{"compound": "pyrochlore-type scandium pyrosilicate", "method": "DFT-r2SCAN", "volume [Å³ per atom]": 9.1, "measured": "Sc2Si2O7 (C2/m): volume 11.47 Å³/atom (diffraction)"}
{"compound": "CrVO4-type InPO4", "space_group": "Cmcm", "method": "derived from G₀W₀@r2SCAN", "calculated band gap by G0W0 [eV]": 5.64, "measured": "band gap 4.5 eV (orthorhombic)"}
{"compound": "MgZnSi₂As₄", "space_group": "#82", "method": "TASK", "calculated excess of the least direct gap over the band gap in TASK [eV]": 0.00}
{"compound": "Ba2Pt2I", "space_group": "P63/mmc", "method": "DFT (LDA)", "volume [Å³ per atom]": 31.3}
{"compound": "Ba(NO2)Cl", "space_group": "Pmmn", "method": "r2SCAN+rVV10", "net magnetic moment [μB per atom]": 0.00}
{"compound": "CaSiH", "space_group": "#166", "method": "r2SCAN+rVV10", "formation energy [eV per atom]": -0.54}
{"compound": "LiSc₂Be₆P₆", "space_group": "#162", "method": "DFT-r2SCAN", "resistivity at 300 K of a square wire 8 nm wide in r2SCAN [μΩ cm]": 35.9}
{"compound": "scandium monohydride", "space_group": "#129", "method": "vdW-DF3-opt2", "volume [Å³ per atom]": 13.2}
{"compound": "ThV2O6(SeO3)", "space_group": "Pbcm", "method": "DFT-r2SCAN", "formation energy [eV per atom]": -2.53}
{"compound": "Cs₂BeH₄", "space_group": "#12", "method": "DD-r2SCANH with spin-orbit coupling", "excess of the least direct gap over the band gap by DD-r2SCANH [eV]": 0.02}
{"compound": "Ba₃Sr₂Ge₃", "space_group": "#1", "method": "r2SCAN, from the Fermi surface", "mean plasma frequency [eV]": 1.50}
{"compound": "KNi₂CoO₆", "space_group": "#63", "method": "r2SCAN+U", "lattice thermal conductivity in r2SCAN+U at 300 K in the worst direction [W/(m K)]": 2.13, "ratio of the lattice thermal conductivity in r2SCAN+U at 300 K in the best direction to that in the worst": 27.3, "mean width of the phonons, as a share of their frequency, in r2SCAN+U at 300 K [%]": 0.7, "share of the heat-carrying phonons' scattering that is by four-phonon collisions at 300 K by the Boltzmann equation in r2SCAN+U [%]": 9, "lattice thermal conductivity in its best direction at 300 K by the Boltzmann equation in r2SCAN+U [W/(m K)]": 57.94, "free path beyond which half of the heat is carried at 300 K by the Boltzmann equation in r2SCAN+U [nm]": 41.2}
{"compound": "Li2CrO4", "space_group": "R-3", "system": "temperature: 300", "method": "Boltzmann equation in PET-MAD, on a structure that the potential relaxed and DFT didn't", "mean lattice thermal conductivity at 300 K by the Boltzmann equation in a learned potential [W/(m K)]": 3.16, "lattice thermal conductivity in its best direction at 300 K by the Boltzmann equation in a learned potential [W/(m K)]": 3.73, "lattice thermal conductivity in its worst direction at 300 K by the Boltzmann equation in a learned potential [W/(m K)]": 2.88, "ratio of the best direction's lattice thermal conductivity to the worst's at 300 K by the Boltzmann equation in a learned potential": 1.30, "mean lattice thermal conductivity with one isotope of each element at 300 K by the Boltzmann equation in a learned potential [W/(m K)]": 3.18, "mean width of the phonons, as a share of their frequency, at 300 K by the Boltzmann equation in a learned potential [%]": 2.4}
{"compound": "CaCdSi₂O₆", "space_group": "#15", "method": "DD-r2SCANH with spin-orbit coupling", "calculated band gap [eV]": 7.25}
{"compound": "Ca₂NiCu₃Si₄", "space_group": "#115", "method": "DFT-r2SCAN", "net magnetic moment [μB per atom]": 0.00}
{"compound": "Ta₂V₃Ga", "space_group": "#194", "system": "pair: Ga V", "method": "a learned potential", "cost of the cheapest exchange of two atoms by a learned potential, in cells that it relaxed and DFT didn't [eV]": -0.16, "height of the lowest other order in the smallest cells, or in any if it lies clearly below the crystal, by a learned potential, in cells that it relaxed and DFT didn't [meV per atom]": -2}